Compound, Space group, System, Theory, Remark, Result, observed
Sc₆Ru₃Pt₂, "Immm, #71", -, PET-OMat-S (machine-learned potential), -, E_f -0.74 eV/atom, -
IrNiPd₄, "Amm2, #38", "biaxial ε_∥ = -0.75%, (001) plane", DFT-PBEsol, -, cell length a 4.410 Å; lattice constant b 2.679 Å; c 14.02 Å; density 13.56 g cm⁻³; mean nearest-neighbour (NN) spacing 2.661 Å; shortest center-to-vertex distance in the Ir coordination polyhedron 2.679 Å, -
WCo₄Al, "F4̄3m, #216", -, PBEsol+SOC, doubtful, largest local spin magnetic moment μ_spin 0.334 Bohr magnetons, -
Ca4Se3, R-3m, -, DFT-r2SCAN, -, bulk modulus K 40 GPa, -
NaAlZr₂O₆, "Pmm2, #25", -, DFT-r2SCAN, doubtful, orientationally averaged effective hole mass (harmonic average) 2.309 mₑ, -
Rb3CsAg2Bi2, Pm, -, PET-OMat-S (machine-learned potential), -, polycrystalline shear modulus in the Voigt-Reuss-Hill approximation 5.64 GPa; E_Hill 14.60 GPa; polycrystalline Poisson's ratio ν (Hill average) 0.295; longitudinal sound velocity v_l (polycrystalline) 1.981 km s⁻¹; polycrystalline transverse sound velocity 1.069 km s⁻¹; θ_D from elastic constants 101.4 K, -
ordered AlP₀.₂As₀.₆Sb₀.₂, "C2, #5", C2 atomic arrangement with 50% mixed pairs, DFT-HSE06, -, density 3.609 g cm⁻³; mean nearest-neighbour (NN) spacing 2.461 Å; cell length a 5.738 Å; lattice constant b 28.64 Å; c 5.738 Å; β (conventional cell) 90.01 °, -
LaY4In5, P4/mmm, -, DFT-PBEsol, -, E_f -0.55 eV/atom, -
DyZnSi, P-6m2, -, SCAN+rVV10, -, calculated bandgap 0.00 eV, -
Ca₃In₂O₆, "I4/mmm, #139", pressure: 3 GPa, AM05, -, calculated bandgap 1.14 eV, -
r-boron nitride, -, -, DFT-HSE06, -, calculated bandgap 5.42 eV, "optical gap 5.95 eV (3-layer polytype, 8 K, micro-photoluminescence)"
Ni₄Sn₃In, "Cm, #8", -, DFT-PBEsol, -, mean density of states in a window of roughly ±0.2 eV centred on E_F 0.492 states/eV per atom, -
HfZrSeO5, Pm, -1% uniaxial strain along [010], rev-vdW-DF2, -, m_e* 0.54 mₑ, -
ordered BeSiSb₀.₅As₁.₅, "C2, #5", -, DFT-PBEsol, doubtful, m_e* 0.28 mₑ, -
Sc₄AsSe₃, "Cmmm, #65", "[010] axis strained by +3%, remaining dimensions unchanged", WC, -, calculated bandgap 0.00 eV, -
Pb₃Ge₂SSe₄, "R3m, #160", -, PET-OMat-S (machine-learned potential), without LO-TO splitting, ω_max(Γ) 213 1/cm, -
Cs₂MnF₅, "P4/mmm, #123", -, DFT (LDA), not the ground state, "largest local spin magnetic moment μ_spin 3.543 Bohr magnetons; magnetocrystalline anisotropy energy (MAE, easy axis positive) 0.169 meV/atom; magnetocrystalline anisotropy energy per unit volume (positive values favor an easy axis) 1.382 MJ/m³; orbital magnetic moment of the most magnetic element -0.024 Bohr magnetons", -
BeHgZn₃Se₅, "C222, #21", C2 atomic arrangement with 40% mixed pairs, DFT-HSE06, doubtful: a label or description may not fit the structure that was computed, calculated bandgap 2.00 eV, -
BaSrPdAg₃Ga₄, "I2₁2₁2₁, #24", uniaxially strained by +3% along [001], DFT-PBEsol, -, mean atomic volume 21.5 Å^3/atom, -
Co₂RhAl, "P4/mmm, #123", -, DFT-PBEsol, -, density 8.531 g cm⁻³; mean nearest-neighbour (NN) spacing 2.478 Å; cell length a 3.505 Å; c 3.926 Å; mean bond length between the Rh site and its 12 nearest neighbours 2.580 Å, -
Mg2ZrTiO6, R3, "+3% biaxial strain in the (11-20) plane, other dimensions held", DFT (LDA), -, calculated bandgap 3.47 eV, -
Na₂Bi₂O₂SSe, "Cmm2, #35", ordered Cmm2 structure, DFT-PBEsol, doubtful: it relaxed to a cell whose proportions differ from the given one's by over 8%, mean atomic volume 18.8 Å^3/atom, -
BeAg₂SiTeSe₃, "P1, #1", -, DFT-HSE06, -, calculated direct band gap 2.182 eV, -
Mg₂Hg₅STe₆, "Cm, #8", -, DFT-PBEsol, doubtful: two programs disagree under PBEsol, mean atomic volume 32.7 Å^3/atom, -
Ag₅Zn₂, "P1̄, #2", -, DFT-r2SCAN, -, mean density of states in a window of roughly ±0.2 eV centred on E_F 0.260 states/eV per atom, -
calcium scandate, "Pnma, #62", uniaxially strained by +3% along [010], DFT-r2SCAN, -, orientationally averaged effective hole mass (harmonic average) 1.772 mₑ; elastic strain energy 9.383 meV/atom; uniaxial stress (tension positive) 8.560 GPa, -
Zr4Ni5Au3Sn4, P-43m, -, DFT-HSE06, doubtful: it includes the strain energy of another functional's geometry, E_f -0.47 eV/atom, -
SbGaNAs, Pmm2, -, DFT-HSE06, doubtful: it includes the strain energy of another functional's geometry, E_f 0.28 eV/atom, -
InAl₂, "I4/mmm, #139", -, DFT-r2SCAN, -, bulk modulus K 62 GPa, -
Rb₃ReO₄, "Imm2, #44", "[001] axis strained by +2.4%, remaining dimensions unchanged", MACE-MPA-0+D3(BJ) (machine-learned potential), doubtful: it relaxed to a cell whose proportions differ from the given one's by over 8%, elastic strain energy 1.500 meV/atom; uniaxial stress (tension positive) 0.865 GPa, -
Sr4MgZnSb4, Cm, +1.5% biaxial strain in the (001) plane, DFT-HSE06, -, calculated bandgap 1.09 eV, -
Fe₅Ni₆Sn, "C2/m, #12", -, MACE-MPA-0 (machine-learned potential), -, frequency of the lowest Γ-point optical mode (negative values denote imaginary frequencies) 90.42 1/cm, -